## MnZnC2O6 (R-3, rhombohedral)
r2SCAN results
cell volume per atom: 9.8 Å^3/atom

## V2ReRu (Fm-3m, cubic)
PBE results
cell volume per atom: 13.8 Å^3/atom

## BaSrZr2O6 (Imm2, orthorhombic), uniaxially strained by -1.2% along [001]
rigid-ion Morse (force field) results
cell volume per atom: 14.5 Å^3/atom

## Li2AuGa (F-43m, cubic), at 15 GPa
r2SCAN results
cell volume per atom: 12.6 Å^3/atom
observed: Li2AuGa (F-43m) at ambient pressure: volume = 14.81 Å³/atom (diffraction)

## TaNbC2 (Ama2, orthorhombic)
PBE results
cell volume per atom: 11.6 Å^3/atom

## rhombohedral germanium monotelluride
CHGNet 0.3.0 (machine-learned potential) results
cell volume per atom: 27.1 Å^3/atom
observed: GeTe (Fm-3m): volume = 26.81 Å³/atom (diffraction)

## Tl6Sb5Bi (P-4m2, tetragonal)
r2SCAN results
cell volume per atom: 38.1 Å^3/atom

## Ni4ZnO5 (Immm), +2% biaxial strain in the (001) plane
SevenNet-0 (machine-learned potential) results
cell volume per atom: 9.8 Å^3/atom